{"formula": "CrV₇Si₃BO₁₆", "sg": "R3m", "xc": "DFT (r2SCAN)", "V/N [A^3/atom]": 9.4}
{"formula": "Bi2O3", "sg": "Pnma", "experimental value": "Bi2O3 (P-421c): volume = 16.91 Å³/atom (diffraction)", "xc": "DFT (r2SCAN)", "V/N [A^3/atom]": 16.6}
{"formula": "YAlMoN₄", "sg": "I222", "xc": "DFT (r2SCAN)", "V/N [A^3/atom]": 13.4}
{"formula": "Tc2O3", "sg": "R-3c", "case": "no spin", "xc": "DFT (r2SCAN)", "V/N [A^3/atom]": 10.2}